compound, symmetry, system, measured, functional, remark, result
tetragonal LiBiS₂, "P4/mmm, #123", +0.75% (001) biaxial strain, -, PBE, -, cell parameter a 4.036 Å; lattice constant c 5.438 Å; theoretical density 5.250 g/cm³; mean nearest-neighbour distance 2.719 Å; distance from sulfur to the closest atom in its first coordination shell 2.719 Å; longest S bond length in the first coordination shell 2.854 Å
tetragonal ordered ZnS₀.₂₅Se₀.₂₅Te₀.₅, "P4̄2m, #111", -, -, PET-OMat-S+D3(BJ) (machine-learned potential), -, volume per atom 24.5 Å³ per atom
monoclinic ordered SnGe₁.₅Si₀.₅N₄, "C2, #5", +3.6% (001) biaxial strain, -, MACE-MPA-0+D3(BJ) (machine-learned potential), -, volume per atom 12.9 Å³ per atom
orthorhombic ordered RbCaCl₂.₅Br₀.₅, "Cmmm, #65", -, -, rev-vdW-DF2, -, me* 0.40 m_0
orthorhombic ordered SrMnSi₀.₅Ge₀.₅, "Pmm2, #25", -, -, PET-OMat-S (machine-learned potential), -, lowest optical phonon frequency at Γ (imaginary shown as negative) 79.28 1/cm
rhombohedral NaNbN₂, "R3̄m, #166", +1% (0001) biaxial strain, -, PBEsol, -, "E_strain 3.287 meV/atom; average in-plane normal stress (+ tensile, − compressive) 4.617 GPa"
L21 CuNi₂Sn, -, -, volume = 13.05 Å³/atom (diffraction), revPBE, -, volume per atom 13.9 Å³ per atom
monoclinic Mg₂CdIn₂SiO₈, "Cm, #8", +0.8% (001) biaxial strain, -, PET-OMAD-S (machine-learned potential), -, volume per atom 12.0 Å³ per atom
SnZn3Hf4O12, Im-3, -, -, PBEsol, -, computed smallest valence-to-conduction band gap at the same k-point 3.665 eV
trigonal ordered Si₀.₅Ge₀.₂₅Sn₀.₂₅, "P3m1, #156", -1% (0001) biaxial strain, -, PBE, -, lowest optical phonon frequency at Γ (imaginary shown as negative) 56.92 1/cm
cubic Rb₃Bi, -, under uniaxial strain of +1.5% in the [111] direction, -, PET-OMat-S (machine-learned potential), -, volume per atom 48.3 Å³ per atom
hexagonal WO₃, "P6/mmm, #191", -, "WO3 (monoclinic, P21/c): formation enthalpy = -842.7 kJ/mol (298 K)", PBEsol, doubtful: it includes the strain energy of another functional's geometry, E_f -2.16 eV/atom